According to MACE-MPA-0 (machine-learned potential), orthorhombic Zr₂TiVSi₄ (No. 25) (remark: without LO-TO splitting) has a highest optical phonon frequency at Γ of 361 1/cm.
At the PET-OMat-S (machine-learned potential) level, Ba2ZrTiO6 (Fm-3m) shows a lowest optical-branch frequency at the BZ center (negative for an imaginary mode) of 64.43 1/cm.
According to PBEsol, an ultrathin sheet of V₂O₂ClBr has a N(E_F) of 0.886 states/eV per atom, a spin polarisation in the vicinity of the Fermi level of 100 % and a largest on-site spin moment of 1.533 Bohr magnetons.
According to revTPSS, orthorhombic W₂C has a DOS within ~0.4 eV of E_F of 0.475 states/eV per atom and an energy relative to the P3̄1m phase of -17.94 meV atom⁻¹.
At the PBEsol level, orthorhombic TaW (No. 65) (under biaxial strain of -1.2% in the (100) plane) shows a lowest optical-branch frequency at the BZ center (negative for an imaginary mode) of 143.9 1/cm.
At the r2SCAN level, 3C-SiC (F-43m) (-1% biaxial strain in the (111) plane) shows a calculated band-gap energy of 1.67 eV. As measured, unstrained SiC (F-43m) has a band gap of 2.3 eV.
According to PBEsol, cubic Ba₂RuNbO₆ (No. 225) has a magnetic moment of 0.09 Bohr magnetons per atom.
At the LDA level, tetragonal BaCaTi₂O₆ (No. 123) (P4/mmm-ordered, unlike-pair fraction 67%) shows an energy relative to the Fm3̄m ordering of -8.514 meV atom⁻¹.
According to PW91, rhombohedral ScBiAl₂O₆ (No. 155) has a hole conductivity effective mass (directional harmonic mean) of 1.224 mₑ.
At the PBEsol level, rhombohedral Hf₂V₃N₅ (No. 166) (under biaxial strain of +1.6% in the (0001) plane) shows a DOS within ~0.2 eV of E_F of 0.726 states/eV per atom and a mean in-plane normal stress in the tension-positive convention of 7.091 GPa.
At the PBEsol level, PbBi5 (P-62m) (at 4.5 GPa) shows a dilatation ΔV/V of -6.451 %.
According to PBE, In2AlPAs2 (I-4m2) has a lowest optical-branch frequency at the BZ center (negative for an imaginary mode) of 57.79 1/cm.
At the PBEsol level, orthorhombic B₃Sb₂As (No. 44) (under biaxial strain of -1.5% in the (001) plane) shows a lowest optical-branch frequency at the BZ center (negative for an imaginary mode) of 120.0 1/cm.
At the GLLB-SC level, tetragonal WTeMo₂O₁₂ (No. 75) (under biaxial strain of -0.75% in the (100) plane) (remark: doubtful) shows a hole conductivity effective mass (directional harmonic mean) of 1.861 mₑ.
At the revPBE level, orthorhombic ordered W₀.₅Mo₀.₅ (No. 65) shows a volume of 16.2 Å3/atom.
According to MS2, monoclinic Pt₃S₂Se₄ (No. 8) (+2% strain applied along the [001] axis) has a calculated band-gap energy of 0.00 eV.
At the PET-OMat-S (machine-learned potential) level, orthorhombic ordered Zr₀.₅Ti₀.₅Si (No. 47) (P = 2 GPa) shows a volume of 16.2 Å3/atom.
According to rigid-ion Morse (force field), rhombohedral MnZrO₃ (No. 148) (-1.6% strain applied along the [11̄00] axis) has a volume of 12.6 Å3/atom.
According to PBE, WN2 (P63/mmc) (+2.4% uniaxial strain along [0001]) has a volume of 9.8 Å3/atom. In experiments on unstrained WN2 (R-3m), the volume is 13.18 Å³/atom (diffraction).
At the PET-OMAD-S (machine-learned potential) level, orthorhombic SbB₇N₈ (No. 44) (remark: doubtful: it includes the strain energy of another functional's geometry) shows a formation enthalpy of -0.37 eV atom⁻¹.
At the PET-OMAD-S (machine-learned potential) level, cubic Hf₄Co₇Ge₆ (No. 229) (P = 7.5 GPa) shows a volume of 13.1 Å3/atom.
According to HSE06, cuprite-type Ag₂O (under biaxial strain of -1.6% in the (110) plane) (remark: doubtful: the step to a band edge, which was taken from another method's bands, may not hold here) has a calculated band-gap energy of 1.18 eV. Measurements on unstrained Ag2O (Pn-3m) find a band gap of 1.2 eV (300 K).
According to PBEsol, NiAl (Pnma) has a volume of 11.9 Å3/atom. In the lab, NiAl (Pm-3m) shows a volume of 11.96 Å³/atom (diffraction).
At the r2SCAN level, rhombohedral KLiNb₂O₆ (No. 160) (under biaxial strain of +0.8% in the (0001) plane) shows a calculated band-gap energy of 2.49 eV.
According to PBE+U, rhombohedral Cs₄BaNi₃F₁₂ (No. 166) has a volume of 19.2 Å3/atom.
At the PBEsol level, hexagonal MnSi (No. 194) (remark: doubtful: it includes the strain energy of another functional's geometry) shows an energy relative to the P213 phase of 872.9 meV atom⁻¹.
According to PBE, hexagonal ordered Ge₀.₅Si₀.₅O₂ (No. 173) has a volume of 17.0 Å3/atom.
At the HSE06@PBE level, trigonal ordered Sn₀.₅Si₀.₅C (No. 156) shows a calculated band-gap energy of 1.86 eV.
At the r2SCAN level, an ultrathin sheet of NaInI₄ shows an electron affinity of 4.70 eV.
According to r2SCAN, tetragonal TiNbCuAl₅ (No. 123) has a volume of 15.4 Å3/atom.
At the PBE level, monoclinic K₄Sb₃Br₃ (No. 8) shows a volume of 38.9 Å3/atom.
At the SevenNet-l3i5+D3(BJ) (machine-learned potential) level, monoclinic ordered Sc₀.₈Al₀.₂N (No. 12) shows a compression modulus of 213 GPa.